## Li2SiO3 [No. 36], +3.6% strain applied along the [010] axis
GGA-PBEsol results
a-axis lattice constant: 9.324 Å
b-axis lattice constant: 5.576 Å
c lattice constant: 4.621 Å
mass per unit volume: 2.487 g cm⁻³
mean NN distance: 1.731 Å
minimum first-shell distance around O: 1.608 Å
lab value: Li2SiO3 (Cmc21): a = 9.394, b = 5.404, c = 4.649 Å (298 K, diffraction, on the paper's own axes); unstrained Li2SiO3 (Cmc21): density = 2.48 g/cm³

## NOBrF4 [No. 108], at p = 1 GPa
HSE06+D3 results
a-axis lattice constant: 6.134 Å
c lattice constant: 10.73 Å
mass per unit volume: 3.059 g cm⁻³
mean NN distance: 1.655 Å
mean distance between the bromine site and the 4 closest atoms: 1.894 Å

## Mg2SbN3 [C2/c]
r2SCAN meta-GGA results
a-axis lattice constant: 9.679 Å
b-axis lattice constant: 6.285 Å
c lattice constant: 5.727 Å
mass per unit volume: 4.644 g cm⁻³
mean NN distance: 2.027 Å
lattice parameter β (conventional cell): 119.3 degrees

## InSn3 [I-42d]
r2SCAN meta-GGA results
a-axis lattice constant: 8.309 Å
c lattice constant: 6.347 Å
mass per unit volume: 7.139 g cm⁻³
mean NN distance: 3.029 Å

## NiPd2CoFe4 [No. 139], biaxially strained by -1.2% in the (001) plane
GGA-PBEsol results
a-axis lattice constant: 5.087 Å
c lattice constant: 7.363 Å
mass per unit volume: 9.652 g cm⁻³
mean NN distance: 2.544 Å
minimum first-shell distance around Pd: 2.544 Å
longest Pd bond length in the first coordination shell: 2.574 Å

## InSb4Te7 [No. 164], biaxially strained by +1.6% in the (0001) plane
r²SCAN+D3(BJ) results
a-axis lattice constant: 4.356 Å
c lattice constant: 23.69 Å
mass per unit volume: 6.378 g cm⁻³
mean NN distance: 3.048 Å
minimum first-shell distance around Te: 3.016 Å
longest Te bond length in the first coordination shell: 3.185 Å

## BaLaNiBiO6 [Cm]
GGA-PBEsol results
a-axis lattice constant: 9.841 Å
b-axis lattice constant: 5.721 Å
c lattice constant: 5.805 Å
mass per unit volume: 7.874 g cm⁻³
mean NN distance: 2.078 Å
lattice parameter β (conventional cell): 124.3 degrees

## In5GaN3As3 [P3m1], at 5 GPa
r2SCAN meta-GGA results
a-axis lattice constant: 3.495 Å
c lattice constant: 18.48 Å
mass per unit volume: 7.735 g cm⁻³
mean NN distance: 2.474 Å
minimum first-shell distance around N: 2.352 Å
longest N bond length in the first coordination shell: 2.409 Å

## AlGa2PAs2 [No. 44], biaxially strained by -1% in the (010) plane
GGA-PBEsol results
a-axis lattice constant: 3.921 Å
b-axis lattice constant: 3.985 Å
c lattice constant: 16.57 Å
mass per unit volume: 4.453 g cm⁻³
mean NN distance: 2.399 Å
minimum first-shell distance around P: 2.369 Å

## HfZnLaAs3 [No. 11]
r2SCAN meta-GGA results
a-axis lattice constant: 8.062 Å
b-axis lattice constant: 3.969 Å
c lattice constant: 8.930 Å
mass per unit volume: 7.321 g cm⁻³
mean NN distance: 2.641 Å
lattice parameter β (conventional cell): 105.3 degrees

## C10H22MnN4O16P4 [No. 2], at p = 5 GPa
r²SCAN+rVV10 results
a-axis lattice constant: 6.839 Å
b-axis lattice constant: 8.441 Å
c lattice constant: 8.660 Å
mass per unit volume: 2.310 g cm⁻³
mean NN distance: 1.175 Å
minimum first-shell distance around P: 1.494 Å
lab value: C10H22MnN4O16P4 (P-1): a = 7.441, b = 8.566, c = 9.68 Å (single crystal, 153 K, single-crystal X-ray diffraction, on the paper's own axes)

## ordered Hf0.5Zr0.5Se1.5Te0.5 [No. 6]
r²SCAN+rVV10 results
a-axis lattice constant: 6.418 Å
b-axis lattice constant: 3.817 Å
c lattice constant: 6.624 Å
mass per unit volume: 6.490 g cm⁻³
mean NN distance: 2.705 Å
lattice parameter β (conventional cell): 90.23 degrees

## TeSe3O [No. 1], biaxially strained by +3% in the (001) plane
GGA-PBEsol results
a-axis lattice constant: 4.182 Å
b-axis lattice constant: 6.425 Å
c lattice constant: 9.650 Å
mass per unit volume: 5.045 g cm⁻³
mean NN distance: 2.229 Å
minimum first-shell distance around Se: 2.327 Å

## SnZn2Au8 [No. 12]
r2SCAN meta-GGA results
remark: doubtful: the k-mesh, or the interpolation on it, may be too coarse
a-axis lattice constant: 14.83 Å
b-axis lattice constant: 4.037 Å
c lattice constant: 6.713 Å

## epsilon-Cu3Sn [Pmmn], -2.4% uniaxial strain along [010]
r2SCAN meta-GGA results
a-axis lattice constant: 4.313 Å
b-axis lattice constant: 5.342 Å
c lattice constant: 4.853 Å
mass per unit volume: 9.188 g cm⁻³
mean NN distance: 2.600 Å
minimum first-shell distance around Cu: 2.574 Å
lab value: Cu3Sn (Pmmn): a = 4.32, b = 5.49, c = 4.74 Å (diffraction, on the paper's own axes); unstrained Cu3Sn (orthorhombic Cu3Ti type, Pmmn): density = 8.9 g/cm³

## Co2IrGeSi2 [No. 38]
GGA-PBEsol results
a-axis lattice constant: 2.792 Å
b-axis lattice constant: 4.077 Å
c lattice constant: 12.56 Å
mass per unit volume: 10.20 g cm⁻³
mean NN distance: 2.431 Å

## CuIr2Zr3 [No. 65], -4.5% strain applied along the [001] axis
r2SCAN meta-GGA results
a-axis lattice constant: 4.689 Å
b-axis lattice constant: 14.06 Å
c lattice constant: 3.199 Å
mass per unit volume: 11.36 g cm⁻³
mean NN distance: 2.824 Å
minimum first-shell distance around Cu: 2.809 Å

## Ru4VSc3 [No. 166], biaxially strained by +1.5% in the (0001) plane
r2SCAN meta-GGA results
a-axis lattice constant: 4.511 Å
c lattice constant: 21.47 Å
mass per unit volume: 7.769 g cm⁻³
mean NN distance: 2.595 Å
minimum first-shell distance around Ru: 2.551 Å
longest Ru bond length in the first coordination shell: 3.318 Å

## Ag5Se2Cl [No. 12], biaxially strained by +2.4% in the (001) plane
HSE06 hybrid DFT results
a-axis lattice constant: 7.197 Å
b-axis lattice constant: 7.338 Å
c lattice constant: 7.914 Å
mass per unit volume: 6.594 g cm⁻³
mean NN distance: 2.627 Å
minimum first-shell distance around Ag: 2.515 Å

## As8Te3 [No. 166], at p = 1 GPa
r²SCAN+D3(BJ) results
a-axis lattice constant: 3.875 Å
c lattice constant: 59.71 Å
mass per unit volume: 6.302 g cm⁻³
mean NN distance: 2.671 Å
minimum first-shell distance around As: 2.554 Å
longest As bond length in the first coordination shell: 2.936 Å

## In5Ru4Fe [No. 123]
GGA-PBEsol results
a-axis lattice constant: 3.199 Å
c lattice constant: 15.70 Å
mass per unit volume: 10.69 g cm⁻³
mean NN distance: 2.743 Å
minimum first-shell distance around In: 2.721 Å
longest In bond length in the first coordination shell: 3.199 Å

## Pt4NbSe8Te2 [No. 156], biaxially strained by +2.4% in the (0001) plane
r²SCAN+D3(BJ) results
a-axis lattice constant: 3.822 Å
c lattice constant: 26.67 Å
mass per unit volume: 8.664 g cm⁻³
mean NN distance: 2.579 Å
minimum first-shell distance around Nb: 2.650 Å
longest Nb bond length in the first coordination shell: 2.838 Å

## C22H18Cl2N2Pd [No. 2], at p = 2 GPa
r²SCAN+D3(BJ) results
a-axis lattice constant: 6.279 Å
b-axis lattice constant: 6.630 Å
c lattice constant: 10.38 Å
mass per unit volume: 1.993 g cm⁻³
mean NN distance: 1.195 Å
minimum first-shell distance around Pd: 2.011 Å
lab value: C22H18Cl2N2Pd (P-1): a = 6.586, b = 7.314, c = 10.724 Å (single crystal, 200 K, single-crystal X-ray diffraction, on the paper's own axes)

## ordered In0.875Al0.125Sb [No. 38], -2% strain applied along the [010] axis
HSE06 hybrid DFT results
a-axis lattice constant: 9.200 Å
b-axis lattice constant: 9.010 Å
c lattice constant: 13.10 Å
mass per unit volume: 5.521 g cm⁻³
mean NN distance: 2.769 Å
minimum first-shell distance around In: 2.802 Å